Crystal	Symmetry	Case	Method	Remark	Calculated bandgap energy [eV]	experiment
Ag4BrCl3	P-43m	-	r²SCAN	-	1.61	-
CdHgTe2	Pmc2_1	(110) surface plane, 8.0 Å thin film	HSE	-	1.69	-
O3Ti2	R-3c	(0001) surface plane, 11.5 Å thin film	LDA	-	0.00	bulk O3Ti2 (R-3c): band gap = 0.1 eV
Al8Te4Se3S	-	sheet	optB86b-vdW	-	1.57	-
AsGaNi2	Pmn2_1	(100) surface plane, 3.5 Å thin film	GGA-PBE	-	0.00	-
C2SiZr	P6_3mc	(10-10) surface plane, 5.7 Å thin film	GLLB-SC	-	0.99	-
Al4GaInP6	Cm	-	HSE06@PBE	-	2.27	-
Ir2Se3	Pbcn	(010) surface, 9.5 Å film	GGA-PBE	-	0.00	-
SnF2	Fm-3m	-	GGA-PBE	-	3.21	-
AgAl2Cu	P4mm	(110) surface plane, 9.9 Å thin film	PBE+D3(BJ)	-	0.00	-
BiSbTe3	R3m	-	PBEsol+D3	doubtful: the gap is so narrow that the bands may be crossed or inverted	0.09	-
Co6IrPtRh4	P1	-	GGA-PBEsol	-	0.00	-
Al2In2OS5	C2	(100) surface plane, 9.1 Å thin film	r²SCAN	-	1.34	-
monoclinic HNaO	P2_1/m	(010) surface plane, 5.1 Å thin film	HSE06@PBE	-	4.11	-
diamond cubic Si	Fd-3m	(111) surface plane, H-terminated 9.5 Å slab	GGA-PBE	-	1.14	bulk Si (diamond cubic, Fd-3m): band gap = 1.1 eV
tetragonal InSe2Tl	-	(101) surface plane, 5.2 Å thin film	HSE06@PBE	-	2.08	bulk InSe2Tl (I4/mcm): band gap = 1.2 eV (indirect)